Computed values

FeB-type MnB (Pnma) | DFT (r2SCAN) (remark: without LO-TO splitting) | highest zone-center phonon: 777 cm-1
Ga2AlP2As (Cm), +0.8% uniaxial strain along [100] | DFT (r2SCAN) (remark: without LO-TO splitting) | highest zone-center phonon: 433 cm-1
W (Pm-3n), +1.2% biaxial strain in the (110) plane | DFT (r2SCAN) (remark: without LO-TO splitting) | highest zone-center phonon: 244 cm-1
Mg2TiGeO6 (C2/m) | SevenNet-l3i5 (machine-learned potential) (remark: without LO-TO splitting) | highest zone-center phonon: 680 cm-1
Mg2Cd5STe6 (R3m), -1.2% biaxial strain in the (0001) plane | DFT (r2SCAN) (remark: without LO-TO splitting) | highest zone-center phonon: 363 cm-1
gadolinium(III) arsenate (I4_1/amd), +1.12% shear strain between [110] and [001] | DFT-PBEsol (remark: without LO-TO splitting) | highest zone-center phonon: 847 cm-1 [measured: unstrained GdAsO4 (I41/amd): highest zone-centre phonon = 887 cm⁻¹ (polarised Raman)]
CuHf2Bi3 intermetallic (P-4m2) | DFT (r2SCAN) (remark: without LO-TO splitting) | highest zone-center phonon: 140 cm-1
CdHg3ZnSe5 (cadmium mercury zinc selenide) (Imm2) | Stillinger-Weber (force field) (remark: without LO-TO splitting) | highest zone-center phonon: 301 cm-1
Y3CuNi2 intermetallic (P4/mmm) | MACE-MPA-0 (machine-learned potential) (remark: without LO-TO splitting) | highest zone-center phonon: 148 cm-1
MgCd2O3 (magnesium cadmium oxide) (P-3m1) | DFT-PBEsol (remark: without LO-TO splitting) | highest zone-center phonon: 496 cm-1
Y2RuNiZn intermetallic (Imm2) | DFT (r2SCAN) (remark: without LO-TO splitting) | highest zone-center phonon: 198 cm-1
SrZrP2O8 (C2/m), on the lattice of SrZrAs2O8 | r2SCAN+D3(BJ)-ATM (remark: without LO-TO splitting) | highest zone-center phonon: 1178 cm-1